Q: What does a fit to the RPA's screening (on r2SCAN's bands) give for 14H-silicon carbide in P3m1?
A: The inverse screening radius is 1.42 Å⁻¹.

Task: estimate the DFT (r2SCAN) result for monoclinic LiMo$_{3}$O$_{8}$ in C2/m.
Answer: density 4.31 g/cc, E$_{compound}$ − E$_{competing}$ phases 82 meV atom⁻¹ and cohesive energy of the solid 5.52 eV/atom

Q: What does r2SCAN+rVV10 give for a (0001)-oriented surface of trigonal CI$_{2}$Y$_{2}$ in P$\bar{3}$m1?
A: The surface energy γ is 0.1 J/m².

Q: What does r2SCAN+U give for triclinic ordered Mg$_{0.0625}$Zn$_{0.9375}$VO$_{3}$ in P1?
A: The modulus of rigidity is 49 GPa and the Young modulus is 133 GPa.

Q: What does hybrid DFT (HSE06) give for tetragonal barium orthotitanate in I4/mmm?
A: The mean atomic volume is 15 A^3/atom.
As measured, Ba2TiO4 (P21/c) has a volume of 17.65 Å³/atom (diffraction).

Task: estimate the hybrid DFT (HSE06) result for arsenopyrite-type rhodium diphosphide in P2$_{1}$/c.
Answer: calculated smallest direct gap 1.15 eV and calculated band gap including spin-orbit coupling 0.82 eV
Experimentally, it has an optical gap of 1.0 eV (300 K, direct, approximate).

Q: What does r2SCAN+rVV10 give for Cu2PdTe6 in P-31m?
A: The density is 7.78 g/cc, the E$_{compound}$ − E$_{competing}$ phases is 21 meV atom⁻¹, the cohesive energy of the solid is 3.18 eV/atom and the DOS at the Fermi level is 0.49 per eV per atom.

Task: estimate the r2SCAN+rVV10 result for a (010)-oriented surface of monoclinic Bi$_{2}$In$_{5}$Te in Cm.
Answer: surface energy γ 0.5 J/m²

Q: What does hybrid DFT (HSE06) give for orthorhombic CdMg$_{2}$S$_{2}$Se in Cmc2$_{1}$?
A: The enthalpy of formation is -1.3 eV/atom.

Q: What does RPBE give for a (112)-oriented surface of tetragonal Al$_{3}$AuNi$_{4}$ in P4/mmm (remark: on (112), next to Al and Ni)?
A: The final-state energy E$_{FS}$ for H$_{2}$ dissociation (adjacent fragments, RPBE) is -0.68 eV.

Task: estimate the DFT (r2SCAN) result for a (1$\bar{1}$0)-oriented surface of triclinic As$_{16}$Be$_{7}$Ge$_{8}$Os in P1.
Answer: surface energy γ 0.7 J/m²

Task: estimate the r2SCAN+rVV10 result for ThCu4Zn2Al6 in Immm.
Answer: mean atomic volume 15 A^3/atom

Task: estimate the DFT (r2SCAN) result for orthorhombic S$_{2}$SnY$_{4}$ in Cmcm.
Answer: enthalpy of formation -1.6 eV/atom

Q: What does RPA, on RPBE's structures give for a (101)-oriented surface of orthorhombic Rh$_{3}$Si$_{2}$Sr in Imma?
A: The hydrogen adsorption energy in the random phase approximation is -0.72 eV.

Q: What does hybrid DFT (HSE06) give for tetragonal AsBaFZn in P4/nmm (remark: or more)?
A: The m$_{h}$* in the heaviest direction (HSE06) is 50 m₀.

Q: What does DFT (r2SCAN) give for a single gallium impurity atom in cubic CoNi$_{3}$Si$_{8}$ in Pm$\bar{3}$m?
A: The E$_{sol}$(Ga) is -0.28 eV, the ΔH$_{sol}$(Ga) at saturation is -0.11 eV, the relaxation volume of the Ga solute is 2.3 Å³ and the excess of the dissolution enthalpy at saturation over its element-referenced value is 0.17 eV.

Task: estimate the DFT (r2SCAN) result for a single platinum impurity atom in orthorhombic FeNbSi$_{2}$ in Pbam.
Answer: E$_{sol}$(Pt) -0.91 eV, ΔH$_{sol}$(Pt) at saturation 0.29 eV and relaxation volume of the Pt solute 5.2 Å³

Q: What does DFT (r2SCAN) give for orthorhombic As$_{2}$Ba$_{2}$Cd in Cmc2$_{1}$?
A: The density is 5.42 g/cc, the E$_{compound}$ − E$_{competing}$ phases is -69 meV atom⁻¹ and the cohesive energy of the solid is 3.33 eV/atom.

Task: estimate the RPBE result for a (112)-oriented surface of monoclinic Ag$_{8}$GaZn$_{2}$ in C2/m (remark: on (112), nearest to Zn).
Answer: DFT-RPBE O$_{2}$ dissociation barrier starting from the gas-phase molecule 0.06 eV

Task: estimate the DFT (r2SCAN) result for a (10$\bar{1}$0)-oriented surface of trigonal NO$_{2}$Zr$_{8}$ in P$\bar{3}$m1.
Answer: surface energy γ 1.6 J/m²

Q: What does DFT (r2SCAN) give for the (151) surface of HfNbB3 in Cmcm?
A: The surface energy γ is 3.2 J/m².

Task: estimate the DFT (r2SCAN) result for rhombohedral BRbS$_{2}$ in R$\bar{3}$c.
Answer: enthalpy of formation -1.0 eV/atom

Task: estimate the DFT (r2SCAN) result for a (041)-oriented surface of orthorhombic Ir$_{2}$Si$_{3}$Tm$_{3}$ in Cmcm.
Answer: surface energy γ 1.5 J/m²

Task: estimate the DFT (r2SCAN) result for the (101) surface of NiRuS4 in P21/c.
Answer: surface energy γ 1.1 J/m²

Q: What does r2SCAN+rVV10 give for K3GdBr3Cl3 in P21?
A: The compression modulus is 17 GPa.

Task: estimate the DFT (r2SCAN) result for BaNiTeO6 in P312.
Answer: density 5.40 g/cc, E$_{compound}$ − E$_{competing}$ phases -39 meV atom⁻¹ and cohesive energy of the solid 4.53 eV/atom

Q: What does DFT (r2SCAN) give for a (1$\bar{1}$0)-oriented surface of triclinic Ca$_{7}$CuO$_{32}$Zn$_{24}$ in P1?
A: The surface energy γ is 0.8 J/m².

Task: estimate the r2SCAN+rVV10 result for CuMnGaS3 in Cm.
Answer: enthalpy of formation -0.8 eV/atom

Q: What does DFT (r2SCAN) give for a (110)-oriented surface of orthorhombic O$_{22}$Ti$_{13}$ in Cmce?
A: The vacuum work function is 3.7 eV.

Q: What does DFT (r2SCAN) give for a (021)-oriented surface of orthorhombic Cu$_{3}$In in Pmmn?
A: The surface energy γ is 1.1 J/m².

Q: What does PBEsol against the same mixture relaxed again give for monoclinic MoN$_{6}$Ti$_{5}$ in C2/m (compare: mixture)?
A: The PBEsol energy relative to the mixture of competing phases is 28 meV atom⁻¹.

Task: estimate the the study of doping limits (r2SCAN, against HSE06's band edges) result for rhombohedral CaSn$_{4}$Te$_{5}$ in R$\bar{3}$m.
Answer: p-type Fermi-level pinning energy above the valence-band maximum -0.71 eV and n-type doping limit below the conduction band minimum 0.71 eV